Calculated properties

Formula; Space group; Case; Method; Remark; Highest phonon wavenumber at q = 0 (without LO–TO splitting) [cm^-1]; experiment
HfPb2; Cmcm; -; PBEsol; without LO-TO splitting; 128; -
Ag2GaAlO4; Pnnm; -; r²SCAN; without LO-TO splitting; 732; -
LaNiIn3; I-4m2; -; SevenNet-l3i5 (machine-learned potential); without LO-TO splitting; 183; -
ordered Mg0.5Hg0.5S; Pmn2_1; constrained to the MgHgSe2 lattice; HSE06; without LO-TO splitting; 329; -
LiCuZn2; P6_3/mmc; -; PBEsol; without LO-TO splitting; 396; -
Y2C3N6; C2/m; -4.5% biaxial strain in the (001) plane, other dimensions held; HSE06; without LO-TO splitting; 2185; -
MnGaGe; P4/nmm; -; PBEsol; without LO-TO splitting; 278; -
Sb2AlNAs2; P3m1; -; r²SCAN; without LO-TO splitting; 400; -
K2ZnGeCl6; R3; biaxially strained by +3% in the (10-10) plane, cell otherwise fixed; r²SCAN; without LO-TO splitting; 346; -
ordered Sn0.2Si0.8C; I-4; -; PET-OMAD-S (machine-learned potential); without LO-TO splitting; 807; -
SrBi2O4; C2/m; -; PBEsol; without LO-TO splitting; 490; -
HfPtSi; F-43m; -; PBEsol; without LO-TO splitting; 262; -
Rb2AgF3; Immm; -; r²SCAN; without LO-TO splitting; 244; -
SrCa2AgN; P4/mmm; -; PBEsol; without LO-TO splitting; 292; -
HfSnSi2CGe3; Cm; -; PBEsol; without LO-TO splitting; 705; -
CuPtSn8; C222; -; r²SCAN; without LO-TO splitting; 151; -
InCuSe2; R-3m; -; r²SCAN; without LO-TO splitting; 317; InCuSe2 (I-42d): highest zone-centre phonon = 212 cm⁻¹ (unpolarised far-infrared reflectivity)
Ca2BiSb2; Immm; (100) biaxial strain, ε = +1.2%; rev-vdW-DF2; without LO-TO splitting; 175; -
CoMn; Pm-3m; -; PBEsol; without LO-TO splitting; 274; -
Sr6SnO8; Fm-3m; -; rigid-ion Morse (force field); without LO-TO splitting; 614; -
sphalerite-type CdTe; -; -; HSE06; without LO-TO splitting; 136; highest zone-centre phonon = 141 cm⁻¹ (Raman scattering)
Ba2Mg2Sb2O; P63/mmc; -; PET-OMat-S (machine-learned potential); without LO-TO splitting; 601; -
ZrIr2Zn; P4/mmm; -; HSE12s; without LO-TO splitting; 224; -
Ba2MgSe2I2; I4/mmm; -; SevenNet-0 (machine-learned potential); without LO-TO splitting; 249; -